ordered TiTa0.5Nb0.5N2 (Pmm2) was studied in optB88-vdW, where its V/N equals 10 Å³ per atom. Rh5Ti3 (Pbam) was studied in DFT-r2SCAN, where its V/N equals 14 Å³ per atom. Experiment gives Rh5Ti3 (Pbam) a volume of 14.24 Å³/atom (diffraction). CsH2PO4 (P21) (-0.8% biaxial strain in the (001) plane) was studied in DFT-PBEsol, where its longest center-to-vertex distance in the P coordination polyhedron equals 1.572 Å and its strain perpendicular to the (001) plane equals 0.702 %. Within PBE0@PBE, GeN4SiSn (Cm) is found to have a calculated bandgap energy of 3.0 eV. N6Nb3Ta2V (P3m1) (under uniaxial strain of +3% in the [1-100] direction) was studied in rSCAN, where its ΔE vs. the undeformed cell equals 15.63 meV per atom and its uniaxial normal stress (compression negative) equals 16.03 GPa. InBP2 (P-4m2) was studied in rSCAN, where its V/N equals 18 Å³ per atom. Within LDA+SOC, ordered Si0.5Ge0.25Sn0.25 (R3m) ((0001)-plane biaxial strain: -3.6%) is found to have a calculated bandgap energy of 0.0 eV. AsInZn (F-43m) was studied in PBE+D3(BJ), where its DOS within ~0.2 eV of EF equals 0.324 states/eV per atom and its mean Fermi speed equals 8.246 10⁵ m/s. Within DFT-PBEsol, ordered W0.75Mo0.25Si2 (C2/m) ([100] axis strained by -2.25%, remaining dimensions unchanged) is found to have an average nearest-neighbor distance ⟨dNN⟩ of 2.570 Å, a shortest W–X distance (X in the first shell) of 2.574 Å and a longest center-to-vertex distance in the W coordination polyhedron of 2.607 Å. ordered CdS0.5Se0.5 (R3m) ((0001)-plane biaxial strain: -3%) was studied in SevenNet-l3i5+D3(BJ) (machine-learned potential), where its V/N equals 26 Å³ per atom. Sb4Ti2Zn3 (P-43m) (external pressure of 1 GPa) was studied in DFT-PBE, where its net magnetization equals 0.2 μ_B/atom. GeN4Si2 (Imma) (+2.25% [010]/[001] shear strain) was studied in MACE-MPA-0 (machine-learned potential), where its ΔE vs. the undeformed cell equals 4.506 meV per atom and its shear stress equals 7.108 GPa.